DFT results

r2SCAN meta-GGA predicts that indium(III) nitride has a compression modulus of 139 GPa. Measurements on it find a bulk modulus of 125.5 GPa (powder, x-ray diffraction in a diamond-anvil cell). DFT-LDA gives barium chloride [P-3m1, No. 164] a compression modulus of 18 GPa. As measured, BaCl2 (Pnma) has a bulk modulus of 47.2 GPa. MACE-MPA-0+D3(BJ) (machine-learned potential) predicts that Zr2SSe3 [P3m1, No. 156] has a compression modulus of 34 GPa. PBE+D4 gives InAlAsSb [Pmm2] (on the lattice of InGaAsSb) a compression modulus of 53 GPa. PET-OMat-S (machine-learned potential) predicts that NiCu2Al [Cmmm, No. 65] has a compression modulus of 142 GPa. r2SCAN meta-GGA gives CdHgSe2 [Pmn2_1, No. 31] a compression modulus of 51 GPa. MACE-MPA-0 (machine-learned potential) gives ScGa2AlO6 [R3, No. 146] a compression modulus of 188 GPa. MACE-MPA-0 (machine-learned potential) gives CaZrSi2 [Amm2, No. 38] a compression modulus of 81 GPa. MACE-MPA-0 (machine-learned potential) predicts that MgZnTi2O6 [Cm, No. 8] has a compression modulus of 107 GPa. PBE+D3(BJ) gives Al4Se3S [P3m1, No. 156] a compression modulus of 31 GPa. SevenNet-0 (machine-learned potential) gives Al2TaNbSe8 [C2/m] a compression modulus of 46 GPa. MEAM (force field) predicts that B2 NiTi has a compression modulus of 142 GPa. Experimentally, it has a bulk modulus of 140 GPa (B2). EAM (force field) predicts that PtAgCu2 [Pmm2, No. 25] has a compression modulus of 121 GPa. DFT-LDA predicts that wurtzite GaAs [P63mc] has a compression modulus of 73 GPa. When GaAs (zincblende, F-43m) is measured, the bulk modulus is 77 GPa. PET-OMAD-S (machine-learned potential) gives YIn3N4 [Pm-3m, No. 221] a compression modulus of 159 GPa. PET-OMat-S (machine-learned potential) gives Ru2CoPdSi8 [R3m, No. 160] a compression modulus of 152 GPa. rigid-ion Morse (force field) gives SrSc2TiO6 [R3, No. 146] a compression modulus of 158 GPa. MACE-MPA-0 (machine-learned potential) predicts that MnGeSeTe [R3m] (remark: not the ground state) has a compression modulus of 43 GPa. PET-OMat-S (machine-learned potential) predicts that Hf2ZrTiN4 [P2/m] has a compression modulus of 244 GPa. GGA-PBEsol predicts that lutetium tantalate [Cmmm, No. 65] has a compression modulus of 195 GPa. SevenNet-0 (machine-learned potential) gives Zn3InScO6 [R3m, No. 160] a compression modulus of 138 GPa. SevenNet-0 (machine-learned potential) predicts that BaFe2SnO6 [R3] has a compression modulus of 118 GPa. GGA-PBEsol gives InBPSb [R3m, No. 160] (3 GPa) a compression modulus of 90 GPa. rigid-ion Morse (force field) predicts that Zr3GeO8 [C2/m, No. 12] has a compression modulus of 262 GPa. PET-OMAD-S (machine-learned potential) predicts that Ga2Al3BP6 [P3m1, No. 156] has a compression modulus of 87 GPa. GGA-PBE gives TiSiC2 [P3m1, No. 156] a compression modulus of 182 GPa. PET-OMat-S (machine-learned potential) predicts that HfTi5N6 [P2/m, No. 10] has a compression modulus of 263 GPa. PET-OMat-S (machine-learned potential) predicts that Au3NiSn4 [P2/m, No. 10] has a compression modulus of 78 GPa. PET-OMAD-S (machine-learned potential) predicts that Pt4GeSi3 [Pmc2_1, No. 26] has a compression modulus of 180 GPa. GGA-PBE predicts that NbSiC2 [P-4m2] has a compression modulus of 186 GPa. SevenNet-0 (machine-learned potential) predicts that Al3PAsSb [Imm2] has a compression modulus of 67 GPa. SevenNet-l3i5 (machine-learned potential) gives La3ScO6 [R3, No. 146] a compression modulus of 110 GPa.